Simulation summary

We ran SevenNet-l3i5 (machine-learned potential) on Tl2VCS (P-6m2, no. 187) and found that its energy of formation is 0.20 eV/atom.
When HfTiSe4 (P-3m1) is calculated with rev-vdW-DF2, the density of states within about 0.4 eV of the Fermi level is 0.279 states/eV per atom.
We ran HSEsol on ordered Sn0.5Ge0.25Si0.25 (P-4m2, no. 115) and found that its calculated widest gap near the Fermi level is 0.683 eV and its calculated gap between filled and empty levels is 0.683 eV.
We ran DFT-PBE on the (11-20) face of CdHgZn2S4 (cadmium mercury zinc sulfide) (P3m1, no. 156) (d_slab = 3.9 Å) and found that its calculated smallest direct gap is 2.585 eV.
We ran DFT-PBE on the β-Sn3N4 (0001) surface (d_slab = 8.6 Å) (remark: doubtful: it includes the strain energy of another functional's geometry) and found that its surface energy is 1.51 J/m2.
We ran AM05 on the GeNiSi (110) surface (F-43m, no. 216) (d_slab = 5.9 Å) (remark: doubtful: it includes the strain energy of another functional's geometry) and found that its surface energy is 1.29 J/m2.
We ran DFT-PBE on the (100) surface of HfTiO4 (C2/m) (10.1 Å film) and found that its ionization energy is 5.93 eV.
When a gallium-on-silicon substitution in Co3NiSi8 (cobalt nickel silicide) (Pm-3m, no. 221) (substitution level 1/16) is calculated with DFT (r2SCAN), the substitution energy is 0.61 eV.
We ran vdW-DF-C09 on Li substituting for Cu in θ-CuGa2 (P4/mmm) (1 in 8) (remark: doubtful: it includes the strain energy of another functional's geometry) and found that its substitution energy is -0.25 eV.
When the orthorhombic FeB4 (010) surface (d_slab = 7.9 Å) is calculated with WC, the work function is 5.82 eV.
When rock salt AgCl (Fm-3m, no. 225) is calculated with PET-OMAD-S (machine-learned potential), the volume is 20.2 Å³/atom. Measurements on it find a volume of 21.33 Å³/atom (diffraction).
When the (111) face of Pd-Cd compound PdCd3 (Pm-3m, no. 221) (d_slab = 9.6 Å) is calculated with DFT-PBE (remark: doubtful: the k-mesh, or the interpolation on it, may be too coarse), the density of states within about 0.2 eV of the Fermi level is 0.512 states/eV per atom.
We ran DFT (r2SCAN) on neutral sulfur on the silver site in Na3AgS2 (sodium silver sulfide) (Ibam, no. 72) (24 atoms per supercell, pure elements as reference) and found that its defect formation energy is 1.29 eV.
When Sc2MnS3 (scandium manganese sulfide) (Immm, no. 71) is calculated with DFT-PBEsol (remark: not the ground state), the energy of formation is -1.49 eV/atom.
When the (100) face of Ta2NbC3 (tantalum niobium carbide) (C2/m, no. 12) (d_slab = 6.7 Å) is calculated with PET-OMAD-S (machine-learned potential), the surface energy is 1.61 J/m2.
When ordered In0.5Al0.5P (P3m1, no. 156) is calculated with WC, the calculated band gap is 1.38 eV. In experiments on In0.5Al0.5P (alloy, F-43m), the smallest direct gap is 2.69 eV (film, 5 K).
When the Cu-Al compound CuAl3 (Pm-3m, no. 221) is calculated with EAM (force field), the volume is 15.6 Å³/atom.
When TaNb5P6 (tantalum niobium phosphide) (Imm2, no. 44) is calculated with DFT-PBEsol (remark: doubtful: it includes the strain energy of another functional's geometry), the energy of formation is -1.07 eV/atom.
When a (001) slab of Cu2Sb (copper antimonide) (thickness of about 12 Å, with substitution of the outermost Sb by Sn) is calculated with DFT-PBE, the mean distance to the nearest neighbour is 2.615 Å, the height between the outermost atoms is 10.14 Å and the distance from a replaced site to the nearest atom of the rest of the film is 2.826 Å.
When a (110) slab of Ti-Au compound TiAu (thickness t ≈ 7 Å) is calculated with DFT (LDA) (remark: doubtful), the work function is 3.89 eV.
When ordered Ta0.5Nb0.5Mn2 (F-43m, no. 216) is calculated with DFT (r2SCAN), the density of states within about 0.4 eV of the Fermi level is 0.870 states/eV per atom, the spin polarisation near the Fermi level is 34.63 % and the largest spin moment on one atom is 1.643 μB.
When 3C-Ag is calculated with WC, the density of states within about 0.4 eV of the Fermi level is 0.310 states/eV per atom.
We ran PET-OMAD-S (machine-learned potential) on the V2CSi (11-20) surface (R-3m, no. 166) (d_slab = 8.6 Å) and found that its surface energy is 2.74 J/m2.
We ran DFT-PBE on the zinc blende SiC (110) surface (d_slab = 7.7 Å, hydrogen termination) and found that its electron affinity is 3.04 eV.
When the (100) face of NbAs2 (niobium arsenide) (C2/m, no. 12) (d_slab = 8.1 Å) is calculated with DFT-PBEsol, the surface energy is 1.62 J/m2.
We ran DFT-PBEsol on the Hf2CH (10-10) surface (R-3m, no. 166) (d_slab = 3.8 Å) and found that its surface energy is 2.56 J/m2.
When rock salt NiO is calculated with DFT-PBEsol (remark: not the ground state; doubtful), the net moment is 0.61 μB/atom.
We ran DFT (r2SCAN) on simple cubic Ge and found that its lattice constant a is 2.679 Å.
We ran PBE+D3(BJ) on In3Sb2P (I-4m2, no. 119) (remark: doubtful: the cell and its end members may not have kept one structure) and found that its energy of mixing from InSb and InP in the F-43m structure is 42.05 meV/atom.
We ran DFT-PBE on a freestanding sheet of Bi2Te3 (bismuth telluride) (R-3m, no. 166) (thickness of 3 layers) and found that its electron affinity is 4.43 eV. As measured, Bi2Te3 (R-3m) has an electron affinity of 5.2 eV.
We ran PW91 on the (100) face of Sc3CoC4 (scandium cobalt carbide) (Immm, no. 71) (d_slab = 6.8 Å) and found that its calculated band gap is 0.00 eV. In the lab, bulk Sc3CoC4 (Immm) shows a band gap of 0 eV (a metal, no gap).
When the (001) surface of TiGe2O6 (C2) (5.8 Å film) is calculated with DFT-PBEsol, the electron affinity is 4.69 eV.